{"compound": "CaF2", "space_group": "Fm-3m", "measured": "volume = 13.58 Å³/atom (diffraction)", "method": "PET-MAD-S 1.6 (machine-learned potential)", "mean atomic volume [Å³ per atom]": 13.5}
{"compound": "silicon carbide (SiC)", "space_group": "P3m1", "system": "under an applied pressure of 2.5 GPa", "measured": "SiC (R3m) at ambient pressure: volume = 10.36 Å³/atom (diffraction)", "method": "PET-MAD-S 1.6 (machine-learned potential)", "mean atomic volume [Å³ per atom]": 10.2}
{"compound": "Zn2SeO", "space_group": "P-4m2", "method": "GGA-PBEsol", "remark": "doubtful: the cell and its end members may not have kept one structure", "ΔE_mix vs. F-43m ZnSe and F-43m ZnO [meV atom⁻¹]": 158.2}
{"compound": "KTaSe3", "space_group": "Pm-3m", "method": "GGA-PBEsol", "crystallographic density Dx [g/cm^3]": 5.896, "average nearest-neighbor distance [Å]": 2.734, "unit cell dimension a [Å]": 5.049, "⟨d⟩ from the Se site to its 2 NNs [Å]": 2.524}
{"compound": "ordered In0.5Ga0.5SbN2", "space_group": "I-4", "method": "PET-OMAD-S (machine-learned potential)", "remark": "without LO-TO splitting", "highest phonon wavenumber at q = 0 (without LO–TO splitting) [cm^-1]": 536}
{"compound": "wurtzite boron nitride", "system": "under an applied pressure of 6 GPa", "measured": "BN (wurtzite, P63mc) at ambient pressure: a = 2.55 Å (300 K), density = 3.48 g/cm³ (300 K)", "method": "GGA-PBEsol", "unit cell dimension a [Å]": 2.530, "cell length c [Å]": 4.185, "crystallographic density Dx [g/cm^3]": 3.554, "average nearest-neighbor distance [Å]": 1.552, "distance from nitrogen to the closest atom in its first coordination shell [Å]": 1.552, "d_max from N to its first coordination shell [Å]": 1.566}
{"compound": "GaAlAs2", "space_group": "R-3m", "method": "r²SCAN", "mean atomic volume [Å³ per atom]": 18.7}
{"compound": "β-tin", "system": "under an applied pressure of 2 GPa", "method": "GGA-PBEsol", "ρλ figure of merit for basal-plane transport [10⁻¹⁶ Ω m²]": 7.658, "ρλ along the c-axis [10⁻¹⁶ Ω m²]": 9.034}
{"compound": "SnPb2S2Se", "space_group": "I4/mmm", "method": "PET-OMAD-S (machine-learned potential)", "remark": "without LO-TO splitting", "highest phonon wavenumber at q = 0 (without LO–TO splitting) [cm^-1]": 171}
{"compound": "ordered In0.25Ga0.75Sb", "space_group": "P-43m", "method": "PBEsol+D3", "remark": "doubtful: it includes the strain energy of another functional's geometry", "ΔE_mix vs. F-43m GaSb and F-43m InSb [meV atom⁻¹]": 8.775}
{"compound": "Na4ClF3", "space_group": "Pm-3m", "method": "r²SCAN", "computed bandgap energy [eV]": 6.46}
{"compound": "ordered Si0.5Ge0.5", "space_group": "P-6m2", "method": "PET-OMAD-S (machine-learned potential)", "G_Hill [GPa]": 46.17, "isotropic Young's modulus in the Voigt–Reuss–Hill (VRH) scheme [GPa]": 115.0, "c11 [GPa]": 141.0, "c12 [GPa]": 49.40, "c13 [GPa]": 34.21, "c33 [GPa]": 161.6}